Benchmark for Tl6TeO6 (R-3)

### Volume
| source | value | notes |
|---|---|---|
| r2SCAN+U | 19.48 Å³/atom | calculated |
| r²SCAN | 19.48 Å³/atom | calculated |
| lab | 19.02 Å³/atom | diffraction |